{"formula": "Al2AsBi", "sg": "P3m1", "xc": "r2SCAN meta-GGA", "lowest optical phonon at the zone centre (negative if imaginary) [cm⁻¹]": 45.98}
{"formula": "GeSi3O8", "sg": "Immm", "case": "+2.25% shear strain between [010] and [100]", "xc": "DFT (PBEsol)", "lowest optical phonon at the zone centre (negative if imaginary) [cm⁻¹]": 198.1}
{"formula": "anti-CdCl2-type Cs2O", "sg": "R-3m", "case": "+2.4% biaxial strain in the (0001) plane", "xc": "PET-MAD-S 1.6 (machine-learned potential)", "remark": "doubtful: it relaxed to a cell whose proportions differ from the given one's by over 8%", "lowest optical phonon at the zone centre (negative if imaginary) [cm⁻¹]": 55.58}
{"formula": "MgS", "sg": "P3m1", "case": "+2% biaxial strain in the (0001) plane, other dimensions held", "xc": "r2SCAN meta-GGA", "lowest optical phonon at the zone centre (negative if imaginary) [cm⁻¹]": 38.99, "mean electronic relative permittivity": 3.750, "long-wavelength refractive index (mean over directions)": 1.937, "birefringence (extraordinary less ordinary index)": 0.001, "experiment": "unstrained MgS (Fm-3m): refractive index = 2.271 (at 589 nm, 298 K); unstrained MgS (rock salt, Fm-3m): electronic permittivity = 5.1"}
{"formula": "PbZn", "sg": "Pmma", "xc": "r2SCAN meta-GGA", "lowest optical phonon at the zone centre (negative if imaginary) [cm⁻¹]": 35.92}
{"formula": "AlLiH4", "sg": "P-43m", "case": "+1.5% (110) biaxial strain, out-of-plane dimension fixed", "xc": "DFT (PBEsol)", "lowest optical phonon at the zone centre (negative if imaginary) [cm⁻¹]": 235.8, "mean electronic relative permittivity": 3.335}
{"formula": "ZnTiCO", "sg": "R3m", "xc": "PET-OMat-S (machine-learned potential)", "lowest optical phonon at the zone centre (negative if imaginary) [cm⁻¹]": 135.1}
{"formula": "tausonite (TiSrO3)", "case": "[001] axis strained uniaxially by -3%", "xc": "DFT-LDA", "lowest optical phonon at the zone centre (negative if imaginary) [cm⁻¹]": -137.1, "mean electronic relative permittivity": 6.293, "experiment": "unstrained TiSrO3 (perovskite, Pm-3m): electronic permittivity = 5.2"}
{"formula": "MgCd2ZnS4", "sg": "P3m1", "xc": "SevenNet-l3i5 (machine-learned potential)", "lowest optical phonon at the zone centre (negative if imaginary) [cm⁻¹]": 35.51}
{"formula": "α-cristobalite SiO2", "sg": "P41212", "case": "uniaxially strained by -1.5% along [001], zero transverse strain", "xc": "SevenNet-0 (machine-learned potential)", "lowest optical phonon at the zone centre (negative if imaginary) [cm⁻¹]": 41.29}
{"formula": "FeV3Si4", "sg": "R3", "xc": "MACE-MPA-0 (machine-learned potential)", "lowest optical phonon at the zone centre (negative if imaginary) [cm⁻¹]": 121.2}
{"formula": "PtS2", "case": "2D sheet", "xc": "SCAN", "lowest optical phonon at the zone centre (negative if imaginary) [cm⁻¹]": 306.9}
{"formula": "TaLuO4", "sg": "P-4m2", "xc": "DFT (PBE)", "lowest optical phonon at the zone centre (negative if imaginary) [cm⁻¹]": -159.1, "mean electronic relative permittivity": 5.720, "experiment": "TaLuO4 (M'-type fergusonite, P2/a, P2/c): electronic permittivity = 4.18 (ceramic, 300 K, infrared reflectivity fit)"}
{"formula": "Zn4SSe2Te", "sg": "P3m1", "xc": "SevenNet-0 (machine-learned potential)", "lowest optical phonon at the zone centre (negative if imaginary) [cm⁻¹]": 35.60}
{"formula": "Pt2MoNb", "sg": "Pmm2", "xc": "MACE-MPA-0 (machine-learned potential)", "lowest optical phonon at the zone centre (negative if imaginary) [cm⁻¹]": 80.13}
{"formula": "CsGeClI2", "sg": "Pmmm", "xc": "PET-OMAD-S (machine-learned potential)", "lowest optical phonon at the zone centre (negative if imaginary) [cm⁻¹]": -150.8}
{"formula": "AlIn2NAs2", "sg": "Imm2", "xc": "DFT (PBE)", "lowest optical phonon at the zone centre (negative if imaginary) [cm⁻¹]": 44.65}
{"formula": "AlInSb2", "sg": "P3m1", "xc": "DFT (PBEsol)", "lowest optical phonon at the zone centre (negative if imaginary) [cm⁻¹]": 35.73}
{"formula": "HfSi3C4", "sg": "P3m1", "xc": "GFN1-xTB (tight binding)", "lowest optical phonon at the zone centre (negative if imaginary) [cm⁻¹]": 64.16}
{"formula": "LiPO2", "sg": "P4mm", "xc": "rev-vdW-DF2", "lowest optical phonon at the zone centre (negative if imaginary) [cm⁻¹]": -319.9}
{"formula": "Mg2AsI", "sg": "R3m", "case": "uniaxially strained by +3% along [11-20], zero transverse strain", "xc": "DFT (PBEsol)", "lowest optical phonon at the zone centre (negative if imaginary) [cm⁻¹]": 39.99}
{"formula": "tetragonal NbKO3", "case": "-1.6% isotropic strain within the (001) plane", "xc": "DFT (PBE)", "lowest optical phonon at the zone centre (negative if imaginary) [cm⁻¹]": 110.7, "mean electronic relative permittivity": 4.915, "long-wavelength refractive index (mean over directions)": 2.217, "birefringence (extraordinary less ordinary index)": -0.368, "experiment": "unstrained NbKO3 (Amm2): electronic permittivity = 4.5 (single crystal, at 1060 nm, square of refractive index at 1.06 um), refractive index = 2.33 (at 633 nm), size of the birefringence = 0.1478 (single crystal)"}
{"formula": "Ru3Pd", "sg": "Pm-3m", "xc": "r2SCAN meta-GGA", "lowest optical phonon at the zone centre (negative if imaginary) [cm⁻¹]": 130.5}
{"formula": "WMo3Se8", "sg": "P-6m2", "case": "+1% uniaxial strain along [1-100]", "xc": "PBE+D3(BJ)", "lowest optical phonon at the zone centre (negative if imaginary) [cm⁻¹]": 19.23, "mean electronic relative permittivity": 14.05}